Calculated properties

formula & space group & case & measured & method & remark & result \\
\hline
MgLu2GeO6 & R3 & -1.2% biaxial strain in the (0001) plane & - & revPBE0 & - & computed lowest direct bandgap 7.154 eV \\
SrAl4O7 & C2/c & +2% uniaxial strain along [010], other dimensions held & SrAl4O7 (C2/c): optical gap 5.11 eV (powder, doped with 15% Dy3+, combustion synthesis, UV absorption) & DD-r2SCANH & - & computed lowest direct bandgap 7.549 eV \\
NaInTe2 & C2 & - & - & hybrid DFT (HSE06) & - & computed lowest direct bandgap 1.427 eV \\
Mg2C3 & Pnnm & - & - & hybrid DFT (HSE06) & - & computed lowest direct bandgap 3.547 eV \\
orthorhombic Ga2BiSbO8 & Cmmm, No. 65 & - & - & revPBE0 & - & computed lowest direct bandgap 2.374 eV \\
orthorhombic Si2CSn & Fmm2, No. 42 & - & - & MS1 & doubtful: the gap is so narrow that the bands may be crossed or inverted & computed lowest direct bandgap 0.090 eV \\
trigonal K4SeSO6 & P3m1, No. 156 & -3% equibiaxial strain in (0001) & - & DFT (r2SCAN) & - & computed lowest direct bandgap 4.919 eV \\
monoclinic YCuSe2 & P2/m, No. 10 & in the YCuS2 lattice & - & DFT (LDA) & - & computed lowest direct bandgap 0.815 eV \\
M'-type YTaO4 & - & +1% equibiaxial strain in (100) & unstrained YTaO4 (C2/c): optical gap 5.0 eV (single crystal, absorption edge from Tauc plots of polarized transmittance) & hybrid DFT (HSE06) & - & computed lowest direct bandgap 6.109 eV \\
orthorhombic AlB4N5 & Imm2, No. 44 & pressurized to 12 GPa & - & hybrid DFT (HSE06) & - & computed lowest direct bandgap 4.713 eV \\
tetragonal Ca2ScAgO4 & P4/mmm, No. 123 & - & - & DFT (r2SCAN) & - & computed lowest direct bandgap 2.491 eV \\
Sr4CdHgAs4 & Cm & -0.5% biaxial strain in the (001) plane & - & hybrid DFT (HSE06) & - & computed lowest direct bandgap 0.869 eV; strain-induced change in total energy 0.397 meV/atom; average of the two in-plane principal stresses (tension taken as positive) -0.442 GPa \\
tetragonal MgAl2Se4 & P-42m, No. 111 & - & - & PBEsol+D3(BJ) & - & computed lowest direct bandgap 2.128 eV \\
rhombohedral Sr2AgO2I & R-3m, No. 166 & in the Sr2AgO2Br lattice & - & EV93 & - & computed lowest direct bandgap 3.204 eV \\
monoclinic Ag2CdSnSTe3 & Cm, No. 8 & -1% [010] uniaxial strain & - & hybrid DFT (HSE06) & - & computed lowest direct bandgap 0.398 eV \\
tetragonal Sr2AlBiO6 & I4/m, No. 87 & - & - & hybrid DFT (HSE06) & - & computed lowest direct bandgap 2.489 eV \\
orthorhombic Ag2S3 & Fdd2, No. 43 & - & - & hybrid DFT (HSE06) & doubtful: it relaxed to a cell whose proportions differ from the given one's by over 8% & computed lowest direct bandgap 2.203 eV \\
ZrSnO4 & I-4m2 & +1.6% biaxial strain in the (001) plane & - & hybrid DFT (HSE06) & - & computed lowest direct bandgap 5.142 eV \\
orthorhombic AgCNS & Pnnm, No. 58 & +0.75% equibiaxial strain in (001) & - & hybrid DFT (HSE06) & - & computed lowest direct bandgap 3.397 eV; strain-induced change in total energy 0.143 meV/atom; average of the two in-plane principal stresses (tension taken as positive) 0.136 GPa \\
orthorhombic Na2GeBr2Cl2 & Cmmm, No. 65 & +2% [010] uniaxial strain & - & DFT-PBEsol & - & computed lowest direct bandgap 2.933 eV \\
HfSnS4 & C2/c & - & - & hybrid DFT (HSE06) & - & computed lowest direct bandgap 1.717 eV \\
rhombohedral Zn4SSeTe2 & R3m, No. 160 & - & - & hybrid DFT (HSE06) & - & computed lowest direct bandgap 1.340 eV \\
rhombohedral LiCa2AgCl6 & R3, No. 146 & - & - & hybrid DFT (HSE06) & - & computed lowest direct bandgap 5.308 eV \\
K2ZnGeO4 & I-4 & - & - & DFT (r2SCAN) & - & computed lowest direct bandgap 3.541 eV \\
Ga3PO7 & R3m & on the lattice of Al3PO7 & - & DD-RSH-CAM & - & computed lowest direct bandgap 8.619 eV \\
monoclinic La2TaNbSe8 & C2, No. 5 & - & - & hybrid DFT (HSE06) & - & computed lowest direct bandgap 0.834 eV; hole effective mass (harmonic mean over directions) 0.306 m_0 \\
In2Al3PAs4 & I-4m2 & - & - & PBEsol+D3(BJ) & - & computed lowest direct bandgap 1.032 eV \\
tetragonal Si2C3 & I-4m2, No. 119 & pressurized to 5 GPa & - & GFN1-xTB (tight binding) & - & computed lowest direct bandgap 2.333 eV \\
Ca2NI & P63/mmc & +3% biaxial strain in the (10-10) plane & - & hybrid DFT (HSE06) & - & computed lowest direct bandgap 3.159 eV \\
Cs4BiAsSb4 & Fmm2 & - & - & hybrid DFT (HSE06) & - & computed lowest direct bandgap 0.770 eV; hole effective mass (harmonic mean over directions) 0.478 m_0 \\
Sc2OS2 & Cmc21 & - & - & HSE06+D3(BJ) & - & computed lowest direct bandgap 2.935 eV; Voigt–Reuss–Hill shear modulus 55.60 GPa; modulus of elasticity (Hill average) 144.4 GPa; Poisson's ratio from the Hill-averaged bulk and shear moduli 0.299; speed of sound (longitudinal, polycrystalline) 7.333 km s⁻¹; polycrystalline shear wave velocity 3.929 km s⁻¹ \\
InGa3P2As2 & R3m & - & - & HISS & - & computed lowest direct bandgap 1.457 eV \\